Crystal & Space group & System & Theory & Remark & Result & measured \\
\hline
ordered Sr$_2$Zn$_{0.5}$Cd$_{0.5}$Si$_2$OS$_6$ & #81 & +2% uniaxial strain along [100] & r2SCAN+D3(BJ)-ATM & - & volume 22.8 Å³/atom & - \\
strontium hexafluoroplumbate & #148 & - & PET-MAD-S 1.6+D3(BJ) (machine-learned potential) & - & volume 13.4 Å³/atom & SrPbF6 (P42/mmc): volume 15.20 Å³/atom (diffraction) \\
aluminum arsenate & #20 & - & hybrid DFT (HSE06) & - & mean electron effective mass 0.53 m_e & - \\
beta-acetonitrile (MeCN) & #36 & at 3 GPa & HSE06+D3 & - & theoretical smallest direct gap 7.939 eV; hole mass (harmonic mean over directions) 1.424 m_e & - \\
VCrRbCl$_6$ & #163 & - & hybrid DFT (HSE06) & - & net magnetic moment 0.67 μB/atom & - \\
ordered CaNbSn$_{0.5}$Ge$_{0.5}$ & #63 & +0.5% uniaxial strain along [010] & DFT (r2SCAN) & - & longest distance from Sn to its first shell of neighbours 3.387 Å; mean transverse strain -0.098 % & - \\
NbHfF$_6$ & #225 & -0.5% biaxial strain in the (111) plane & CHGNet 0.3.0 (machine-learned potential) & - & energy relative to the unstrained cell 0.060 meV/atom; mean in-plane stress, positive in tension -0.062 GPa & - \\
magnesium metaphosphate & #162 & - & DFT (r2SCAN) & - & elastic constant C13 55.69 GPa; elastic constant C33 252.4 GPa; elastic constant C44 77.70 GPa; Poisson's ratio (Hill average) 0.229; longitudinal speed of sound in a polycrystal 9.553 km/s; transverse speed of sound in a polycrystal 5.661 km/s & - \\
C$_7$H$_6$P$_2$ & #4 & - & MACE-MPA-0+D3(BJ) (machine-learned potential) & - & volume 11.3 Å³/atom & - \\
Co$_4$Hf$_3$Ge$_4$ & #71 & - & DFT (r2SCAN) & - & volume 14.4 Å³/atom & - \\
GeSn$_{11}$ & #157 & - & DFT-LDA & doubtful: it includes the strain energy of another functional's geometry & formation energy 0.03 eV/atom & - \\
Al$_4$IrCo$_5$WTi & #47 & - & PBEsol+DMFT & - & largest lasting moment of a d shell in the paramagnet 0.425 μB; largest instantaneous moment of a d shell 1.587 μB; mass enhancement of the quasiparticles 1.541 & - \\
NiRh$_5$ & #65 & - & SevenNet-0 (machine-learned potential) & without LO-TO splitting & highest zone-center phonon frequency 216 cm-1 & - \\
Sn$_4$ZnPt$_2$ & #166 & on the lattice of Pt2AuSn4 & DFT (r2SCAN) & - & density of states within about 0.2 eV of the Fermi level 0.328 states/eV per atom & - \\
NbHfBa$_2$Se$_6$ & #123 & - & MACE-MPA-0 (machine-learned potential) & - & bulk modulus 60 GPa & - \\
Na₃O₄Pu & No. 69 & - & PBEsol+SOC & - & net magnetic moment 0.33 μB/atom & - \\
Zr2PdMn3Al2 & P3m1 & +0.8% biaxial strain in the (10-10) plane & DFT (PBEsol) & - & lattice constant c 8.225 Å; density 6.533 g/cm³; mean distance to the nearest neighbour 2.553 Å; shortest distance from Pd to its first shell of neighbours 2.543 Å; longest distance from Pd to its first shell of neighbours 2.870 Å; strain normal to the (10-10) plane -0.765 % & - \\
SnMgS$_2$ & #123 & - & rSCAN & - & theoretical band gap 0.00 eV & - \\
RuIr4Ni5 & P3m1 & - & AM05 & - & net magnetic moment 0.21 μB/atom & - \\
ordered Ba$_{0.5}$Sr$_{1.5}$ScO$_3$ & #5 & - & DFT (PBEsol) & - & volume 16.2 Å³/atom & - \\
GaIrTiSr & #216 & - & DFT-LDA & doubtful: it includes the strain energy of another functional's geometry & formation energy -0.15 eV/atom & - \\
MgMnNb$_6$ & #200 & on the lattice of Nb6MnAl & PET-OMat-S (machine-learned potential) & - & bulk modulus 169 GPa & - \\
Al$_2$CrNb$_3$B$_2$ & #156 & - & DFT (PBEsol) & - & formation energy -0.34 eV/atom & - \\
MgScSn6 & P4/mmm & - & DFT (PBEsol) & - & volume 24.2 Å³/atom & - \\